Simulation summary

Formula & Symmetry & System & experiment & Method & Remark & Result \\
\hline
orthorhombic WGeSi & Amm2 & - & - & SevenNet-0 (machine-learned potential) & - & V/N 14.6 Å³/atom \\
hexagonal ZnPbTe$_{2}$ & P$\bar{6}$m2 & - & - & LDA & - & V/N 36.6 Å³/atom \\
trigonal Co$_{2}$Ir & P$\bar{3}$m1 & at 10 GPa & - & GGA-PBEsol & not the ground state & D(E) averaged from about 0.2 eV below to about 0.2 eV above E$_{F}$ 1.308 states/eV per atom; ⟨v$_{F}$⟩ 3.236 10⁵ m/s; spin polarisation near the Fermi level -13.71 %; maximum atom-resolved spin moment 1.537 μ_B \\
HfZrTiN3 & Imm2 & +1.6% biaxial strain in the (001) plane, other dimensions held & - & PET-MAD-S 1.6 (machine-learned potential) & - & total energy per atom referenced to zero strain 9.197 meV atom⁻¹; average in-plane stress (σ$_{xx}$ + σ$_{yy}$)/2 (tensile > 0) 7.927 GPa \\
huebnerite manganese tungsten oxide & - & - & volume = 11.50 Å³/atom (diffraction) & GGA-PBEsol & - & V/N 11.3 Å³/atom \\
rhombohedral GaNaSTe & R3m & - & - & PET-MAD-S 1.6+D3(BJ) (machine-learned potential) & - & arithmetic mean of the Voigt and Reuss shear moduli 6.21 GPa; Hill-averaged Young's modulus 17.38 GPa; elastic tensor component C$_{11}$ 49.28 GPa; elastic tensor component C$_{12}$ 25.57 GPa; elastic tensor component C$_{13}$ 17.13 GPa; elastic tensor component C$_{33}$ 43.51 GPa \\
rhombohedral cadmium hafnate (CdHfO$_{3}$) & R3c & - & - & GGA-PBE & - & V/N 12.9 Å³/atom \\
monoclinic ordered Sn$_{0.125}$Si$_{0.375}$Ge$_{0.5}$ & Cm & - & - & rSCAN & - & theoretical minimum direct energy gap 0.216 eV \\
monoclinic In$_{2}$GeSiO$_{7}$ & Cm & - & - & r²SCAN & doubtful & hole effective mass m$_{h}$* harmonically averaged over directions 1.882 m_e \\
Ti3Mo4 & C2/m & - & - & r²SCAN & - & mean Ti-site bond distance (CN = 14) 2.933 Å \\
BiAlO3 & Pmm2 & at 12 GPa & - & LAK & - & D(E) averaged from about 0.2 eV below to about 0.2 eV above E$_{F}$ 0.332 states/eV per atom \\
cubic ordered Cd$_{1.5}$Zn$_{1.5}$P$_{2}$ & P$\bar{4}$3m & - & - & PET-OMat-S (machine-learned potential) & without LO-TO splitting & ω$_{max}$(Γ) 344 1/cm \\